Simulation summary

NiSiAs [No. 216]; DFT-r2SCAN; volume: 15.0 Å³/atom
B2 TiPt [Pm-3m]; DFT-PBE; volume: 16.1 Å³/atom [observed: volume 16.26 Å³/atom (diffraction)]